Calculated properties

Within r²SCAN+rVV10, Nb10S16F3 in P3m1 is found to have a D_calc of 4.69 g/cm³, a decomposition energy ΔEd (compound minus competing phases) of 33 meV per atom, an atomisation energy per atom of 5.67 eV/atom and a N(EF) of 0.18 per eV per atom. ordered In0.5Al0.5As in P-4m2 was studied in r²SCAN, harmonic, where its lowest zone-centre optical mode frequency calculated with r2SCAN (negative if imaginary) equals 19 1/cm, its maximum Γ-point phonon frequency ω_max (r²SCAN, no non-analytic term correction) equals 373 1/cm, its lowest cell-doubling phonon frequency (r2SCAN, negative if imaginary) equals 9 1/cm, its frequency of the most unstable phonon mode from r2SCAN (negative, or 0 if all modes are stable) equals 0 1/cm, its highest frequency in the r²SCAN phonon dispersion equals 379 1/cm and its average phonon frequency (r2SCAN) equals 190 1/cm. Within r²SCAN+rVV10, Cs3TlCl4 in P4/mmm is found to have a D_calc of 4.78 g/cm³, a decomposition energy ΔEd (compound minus competing phases) of 14 meV per atom and an atomisation energy per atom of 3.29 eV/atom. Hydrogen in an interstitial position (H(i)) in AgHg2BS4 in Pmn21 was studied in r²SCAN, against HSE06's band edges, where its donor energy level below the bottom of the conduction band equals 0.11 eV, its ionization energy of the deepest defect level, measured from the nearer band edge equals 0.11 eV, its acceptor level position above Ev equals 1.53 eV and its formation energy of interstitial H⁺ with the Fermi level at the valence band maximum equals -0.04 eV. Within r2SCAN, Ni3Be in I4/mmm is found to have a D_calc of 7.82 g/cm³, a decomposition energy ΔEd (compound minus competing phases) of 87 meV per atom, an atomisation energy per atom of 4.58 eV/atom and a N(EF) of 0.75 per eV per atom. CoO2 in P-3c1 was studied in r²SCAN+U+rVV10, where its V/N equals 10.3 A^3/atom. Experimentally, CoO2 (Cm) has a volume of 10.12 Å³/atom (diffraction). The (112) surface of D023-ZrGa3 in I4/mmm was studied in r2SCAN, where its surface formation energy equals 1.24 J/m^2. NaTaW2MoO12 in C2/c was studied in HSE06, where its computed smallest direct gap equals 4.25 eV, its D_calc equals 5.19 g/cm³ and its decomposition energy ΔEd (compound minus competing phases) equals 42 meV per atom. Within HSE06, MgHfSe3 in P6322 is found to have a computed smallest direct gap of 1.90 eV. MnU4N8 in P4/mmm was studied in r2SCAN, where its formation energy per atom equals -1.46 eV/atom. Within r2SCAN, a neutral nitrogen vacancy defect (v(N)) in Li13Zn11N12 in P1 is found to have a M_tot(with vacancy) − M_tot(pristine) of 0.00 Bohr magnetons. Within HSE06, CaScAl3O7 in Cc is found to have a net spin moment of 0.00 Bohr magnetons per atom.